Simulation summary

| formula | space group | system | theory | remark | result | expt. |
|---|---|---|---|---|---|---|
| Bi6YNa | P4/mmm, tetragonal | under an applied pressure of 1.5 GPa | GGA-PBEsol | - | density of states within about 0.2 eV of the Fermi level 0.469 states/eV per atom | - |
| WNbS3Se | P3m1, trigonal | -2.4% (0001) biaxial strain | LDA | - | density of states within about 0.2 eV of the Fermi level 0.424 states/eV per atom | - |
| PdCoSi2 | P4mm, tetragonal | - | GGA-PBEsol | doubtful | density of states within about 0.2 eV of the Fermi level 0.477 states/eV per atom | - |
| OsO3 | Pm-3m, cubic | - | LDA | - | density of states within about 0.2 eV of the Fermi level 0.351 states/eV per atom; mean Fermi velocity 7.506 10⁵ m/s | - |
| Cr2FeS2Se2 | C2/m, monoclinic | -1.6% (001) biaxial strain | GGA-PBE | - | density of states within about 0.2 eV of the Fermi level 0.574 states/eV per atom; spin polarisation near the Fermi level 75.92 %; largest spin moment on one atom 2.913 μB; energy relative to the unstrained cell 4.063 meV/atom; mean in-plane stress, positive in tension -1.982 GPa | - |
| MnFe3PdNi3 | P4mm | +1% uniaxial strain along [110], other dimensions held | GGA-PBE | - | density of states within about 0.2 eV of the Fermi level 0.771 states/eV per atom; spin polarisation near the Fermi level -54.05 %; largest spin moment on one atom 3.504 μB; energy relative to the unstrained cell 0.819 meV/atom; uniaxial stress, positive in tension 2.175 GPa | - |
| rock-salt HfN | Fm-3m, cubic | - | optB88-vdW | - | density of states within about 0.2 eV of the Fermi level 0.312 states/eV per atom; mean Fermi velocity 10.67 10⁵ m/s; shear modulus (Hill average) 159.6 GPa; Young's modulus (Hill average) 401.5 GPa; elastic constant C11 605.5 GPa; elastic constant C12 111.6 GPa | shear modulus 202 GPa (cubic), Young's modulus 411 GPa (rock salt), C11 679 GPa (295 K, neutron scattering), C12 119 GPa (295 K, neutron scattering) |
| Cu5NiSn2 | Pm | +1.6% uniaxial strain along [001], other dimensions held | GGA-PBEsol | - | density of states within about 0.2 eV of the Fermi level 0.353 states/eV per atom; energy relative to the unstrained cell 1.893 meV/atom; uniaxial stress, positive in tension 2.947 GPa | - |
| B20 MnSi | P213, cubic | +3% (111) biaxial strain | GGA-PBE | - | density of states within about 0.2 eV of the Fermi level 0.687 states/eV per atom; spin polarisation near the Fermi level -46.03 %; largest spin moment on one atom 1.075 μB; energy relative to the unstrained cell 26.54 meV/atom; mean in-plane stress, positive in tension 11.65 GPa | unstrained MnSi (cubic B20, P213): ordered moment 0.4 μB (for Mn, 0 K) |
| cubic TaSrO3 | - | - | GGA-PBE | - | density of states within about 0.2 eV of the Fermi level 0.231 states/eV per atom | - |
| AuTe2I | Pmma | -2.4% uniaxial strain along [010] | SCAN | doubtful | density of states within about 0.2 eV of the Fermi level 0.069 states/eV per atom | - |
| Ti4MoN5 | R-3m | -1.5% uniaxial strain along [0001] | GGA-PBE | - | density of states within about 0.2 eV of the Fermi level 0.424 states/eV per atom | - |
| CuIrTi2 | P4/mmm, tetragonal | - | WC | - | density of states within about 0.2 eV of the Fermi level 0.911 states/eV per atom; mean Fermi velocity 2.108 10⁵ m/s | - |
| AlCuO2 | P4/mmm, tetragonal | - | LDA (VWN) | - | density of states within about 0.2 eV of the Fermi level 0.253 states/eV per atom; mean Fermi velocity 1.816 10⁵ m/s | - |
| GaMo6As | Pm-3, cubic | -2% (001) biaxial strain | GGA-PBE | doubtful | density of states within about 0.2 eV of the Fermi level 0.450 states/eV per atom | - |
| LiCaGa | P-6m2 | -2.4% biaxial strain in the (0001) plane | LDA (VWN) | doubtful | density of states within about 0.2 eV of the Fermi level 0.960 states/eV per atom | - |
| MoV2TaO6 | R3, rhombohedral | - | r²SCAN | doubtful | density of states within about 0.2 eV of the Fermi level 0.416 states/eV per atom; spin polarisation near the Fermi level 99.61 %; largest spin moment on one atom 1.810 μB | - |
| CoRu3 | Cmmm, orthorhombic | - | GGA-PBE | - | density of states within about 0.2 eV of the Fermi level 1.413 states/eV per atom; mean Fermi velocity 3.779 10⁵ m/s; spin polarisation near the Fermi level -7.76 %; largest spin moment on one atom 1.701 μB | - |
| CaZrNP | R3m | - | GGA-PBEsol | - | density of states within about 0.2 eV of the Fermi level 0.164 states/eV per atom; mean Fermi velocity 5.522 10⁵ m/s | - |
| RuZrSr2O6 | P4/mmm, tetragonal | - | LDA | doubtful | density of states within about 0.2 eV of the Fermi level 0.435 states/eV per atom; largest spin moment on one atom 0.916 μB | - |
| AlCdPtSc | F-43m, cubic | - | LDA | - | density of states within about 0.2 eV of the Fermi level 0.444 states/eV per atom; mean Fermi velocity 4.847 10⁵ m/s | - |
| ordered Hf0.5Zr0.5Se1.5Te0.5 | P3m1, trigonal | -1.5% (0001) biaxial strain | r2SCAN+D3(BJ) | - | density of states within about 0.2 eV of the Fermi level 0.163 states/eV per atom | - |
| Si4GeSn3 | R3m | +1.6% biaxial strain in the (0001) plane | GGA-PBEsol | - | density of states within about 0.2 eV of the Fermi level 0.162 states/eV per atom; energy relative to the unstrained cell 4.754 meV/atom; mean in-plane stress, positive in tension 1.914 GPa | - |
| ZrNbTi2Si4 | Pmm2 | - | GGA-PBEsol | - | density of states within about 0.2 eV of the Fermi level 0.558 states/eV per atom | - |
| Mo5Nb2Ti | Cm, monoclinic | under biaxial strain of -2.4% in the (001) plane, other dimensions fixed | r²SCAN | - | density of states within about 0.2 eV of the Fermi level 0.599 states/eV per atom; energy relative to the unstrained cell 33.60 meV/atom; mean in-plane stress, positive in tension -14.03 GPa | - |
| RuSmSi | P4/nmm, tetragonal | - | TPSS | - | density of states within about 0.2 eV of the Fermi level 2.159 states/eV per atom; spin polarisation near the Fermi level 82.78 %; largest spin moment on one atom 5.383 μB | - |
| Pt3SSe5 | P3m1, trigonal | - | rVV10 | - | density of states within about 0.2 eV of the Fermi level 0.203 states/eV per atom | - |
| CaNaO2 | P4/mmm | - | GGA-PBE | - | density of states within about 0.2 eV of the Fermi level 1.619 states/eV per atom; mean Fermi velocity 0.975 10⁵ m/s | - |
| Mo3Zr3Si2 | R32, rhombohedral | under biaxial strain of +2% in the (0001) plane, other dimensions fixed | GGA-PBEsol | - | density of states within about 0.2 eV of the Fermi level 1.071 states/eV per atom; energy relative to the unstrained cell 15.18 meV/atom; mean in-plane stress, positive in tension 7.184 GPa | - |
| TaNbCN | R3m | - | r²SCAN | - | density of states within about 0.2 eV of the Fermi level 0.266 states/eV per atom; mean Fermi velocity 8.269 10⁵ m/s | - |
| AlAg2Pt2As | P4mm, tetragonal | - | LAK | - | density of states within about 0.2 eV of the Fermi level 0.516 states/eV per atom | - |
| RuZrSi | P-62m, hexagonal | under biaxial strain of +3% in the (11-20) plane, other dimensions fixed | GGA-PBEsol | - | density of states within about 0.2 eV of the Fermi level 0.465 states/eV per atom; energy relative to the unstrained cell 36.84 meV/atom; mean in-plane stress, positive in tension 12.28 GPa | - |